calcium fluoride [Fm3̄m], (311) surface plane, film thickness 4.9 Å
functional: SG4
theoretical lowest direct band-gap energy E_dir: 5.252 eV
experimental value: bulk CaF2 (Fm-3m): smallest direct gap 12.1 eV (far-UV reflectance)